Simulation summary

crystal; space group; system; functional; remark; result; experiment
HfSi3O8; P3m1, #156; -; PBEsol; -; formation energy -2.94 eV per atom; -
Zn6GaAl3O12; Cm, #8; (001)-plane biaxial strain: -1%; AM05; -; computed smallest direct gap 1.730 eV; -
InAlAsSb; P3m1, #156; -; PBE; without LO-TO splitting; highest zone-center phonon 290 cm⁻¹; -
CrSi; P213; +1% uniaxial strain along [111]; PBEsol; -; volume 11.8 Å³ per atom; unstrained CrSi (P213): volume 12.33 Å³/atom (diffraction)
InGaPAs; R3m, #160; +1.5% (0001) biaxial strain, out-of-plane dimension fixed; GFN1-xTB (tight binding); without LO-TO splitting; highest zone-center phonon 308 cm⁻¹; -
GeSi2; I-4m2, #119; uniaxial [001] strain of -2%; PBE; without LO-TO splitting; highest zone-center phonon 474 cm⁻¹; -
MoCoAl10; R-3, #148; (0001)-plane biaxial strain: +0.8%; PBEsol; -; "density of states within about 0.4 eV of the Fermi level 0.476 states/eV per atom; energy relative to the unstrained cell 1.061 meV/atom; mean in-plane stress, positive in tension 1.455 GPa"; -
ilmenite-type manganese metastannate; -; (0001)-plane biaxial strain: -2.25%; SevenNet-l3i5 (machine-learned potential); -; "energy relative to the unstrained cell 11.37 meV/atom; mean in-plane stress, positive in tension -6.511 GPa"; -
Na2LiAg2F5; Imm2, #44; 12 GPa; rev-vdW-DF2; -; computed smallest direct gap 1.436 eV; -
ZrTiSiGe; Pmmm, #47; -; PBEsol; -; "density of states within about 0.2 eV of the Fermi level 0.525 states/eV per atom; mean Fermi velocity 3.998 10⁵ m/s"; -
arsenic(III) selenide; -; two-dimensional crystal, uniaxial strain of +1.6% parallel to the shortest primitive vector; PBE; -; ionization energy 5.00 eV; -
PbSbS2Br; C2/m; -; r²SCAN+rVV10; without LO-TO splitting; highest zone-center phonon 297 cm⁻¹; -
InBAsSb; R3m, #160; -; PET-MAD-S 1.6 (machine-learned potential); without LO-TO splitting; highest zone-center phonon 613 cm⁻¹; -
ordered PbS0.6Te0.4; R-3m, #166; -; PBEsol; doubtful; hole mass (harmonic mean over directions) 0.108 m_e; -
In2GaP3; I-4m2, #119; -; LDA; -; computed band gap 0.63 eV; -
Na5LiS6; Amm2, #38; (010)-plane biaxial strain: +0.8%; PBEsol; -; "longest distance from S to its first shell of neighbours 2.165 Å; strain normal to the (010) plane -0.508 %"; -
ZrV3Si4; Pmm2, #25; -; PBE; -; formation energy -0.31 eV per atom; -
Au2WS4; P-42m, #111; uniaxially strained by +3% along [110], zero transverse strain; PBE+D3(BJ); -; "mean distance to the nearest neighbour 2.331 Å; shortest distance from W to its first shell of neighbours 2.269 Å; longest distance from W to its first shell of neighbours 2.270 Å"; -
Sc3Ga2AlN6; Cm, #8; -; SevenNet-l3i5+D3(BJ) (machine-learned potential); -; formation energy -1.29 eV per atom; -
NaCr2O4; Pnma; -; PBE+U; -; volume 10.3 Å³ per atom; -
TaNb2CN2; Imm2, #44; (010)-plane biaxial strain: +2%; PET-OMat-S (machine-learned potential); -; volume 11.6 Å³ per atom; -
In4Al2P3As3; Pmm2, #25; (001)-plane biaxial strain: -2%; PBE; -; volume 25.4 Å³ per atom; -
triiron silicide; Pm-3m, #221; in the Fe3Ge lattice; PBEsol; without LO-TO splitting; highest zone-center phonon 318 cm⁻¹; -
Tl3TiF6; Fm-3m, #225; -; LDA; -; "density of states within about 0.2 eV of the Fermi level 0.749 states/eV per atom; spin polarisation near the Fermi level 70.04 %; largest spin moment on one atom 0.371 μB"; -